Computed values

PBEsol run on strontium zinc osmium oxide SrZnOsO₄ [I4mm], at 1.5 GPa finished: DOS within ~0.2 eV of E_F = 0.424 states/eV per atom
vdW-DF-cx run on D022 TaAl₃ [I4/mmm] finished: DOS within ~0.2 eV of E_F = 0.156 states/eV per atom, average band velocity magnitude at E_F = 3.417 10⁵ m/s
PBEsol run on titanium carbide TiC [P6₃/mmc], +2% biaxial strain in the (10-10) plane finished: DOS within ~0.2 eV of E_F = 0.119 states/eV per atom, E_strain = 8.650 meV per atom, average in-plane stress (tensile positive) = 5.595 GPa
PBE run on Ti [P6/mmm], at 3 GPa finished: DOS within ~0.2 eV of E_F = 0.968 states/eV per atom, direction-averaged ω_p = 3.162 eV, intraband plasma frequency ω_p (E ∥ ab) = 3.136 eV, ω_p ∥ c = 3.212 eV, direction-averaged resistivity scaling figure of merit (ρ_0λ) = 14.37 10⁻¹⁶ Ω m², resistivity–mean free path product in the basal plane = 13.83 10⁻¹⁶ Ω m²; vs observed: Ti (P63/mmc) at ambient pressure: plasma energy = 2.52 eV (Drude fit by eye to infrared optical constants)
r2SCAN run on ordered In₀.₅Ga₀.₅Se [P4/mmm] finished: DOS within ~0.2 eV of E_F = 0.370 states/eV per atom, average band velocity magnitude at E_F = 8.258 10⁵ m/s
PBE+D3 run on GeSiCSn [Pmm2], at 16 GPa finished: DOS within ~0.2 eV of E_F = 0.222 states/eV per atom, average band velocity magnitude at E_F = 9.320 10⁵ m/s
r2SCAN run on ordered Ta₀.₇₅Nb₀.₂₅C [C2/m], +0.5% uniaxial strain along [001] finished: DOS within ~0.2 eV of E_F = 0.322 states/eV per atom, E_strain = 0.421 meV per atom, uniaxial stress (+ tensile, − compressive) = 2.488 GPa
PBE+rVV10L run on TaAsF [P3m1] finished: DOS within ~0.2 eV of E_F = 0.292 states/eV per atom, average band velocity magnitude at E_F = 7.171 10⁵ m/s
TPSS run on Heusler Co2MnSi [Fm-3m] finished: DOS within ~0.2 eV of E_F = 0.308 states/eV per atom, average band velocity magnitude at E_F = 5.143 10⁵ m/s, spin polarization around the Fermi energy = 99.96 %, largest local spin magnetic moment μ_spin = 2.968 μB; vs observed: ordered moment = 3.6 μB (L21, for Mn)
PBE run on SnCN₂ [Ima2] finished: DOS within ~0.2 eV of E_F = 0.081 states/eV per atom
PBE run on Ni₂CuSn intermetallic [Ama2] finished: DOS within ~0.2 eV of E_F = 0.591 states/eV per atom
LAK run on tantalum molybdenum vanadium carbide Ta₃MoVC₅ [R3m] finished: DOS within ~0.2 eV of E_F = 0.423 states/eV per atom
PBE run on ordered Hf₀.₂Zr₀.₈N [Immm] finished: DOS within ~0.2 eV of E_F = 0.308 states/eV per atom
revPBE run on beta-LiPb [Pm-3m], -1.2% uniaxial strain along [110] finished: DOS within ~0.2 eV of E_F = 0.367 states/eV per atom, average band velocity magnitude at E_F = 13.10 10⁵ m/s, E_strain = -0.134 meV per atom, uniaxial stress (+ tensile, − compressive) = -0.327 GPa
r2SCAN run on Ca2In3As3 [P4mm], +1% uniaxial strain along [110] finished: DOS within ~0.2 eV of E_F = 0.260 states/eV per atom
PBEsol run on TaW₄Ru₃ intermetallic [P4/mmm] finished: DOS within ~0.2 eV of E_F = 0.884 states/eV per atom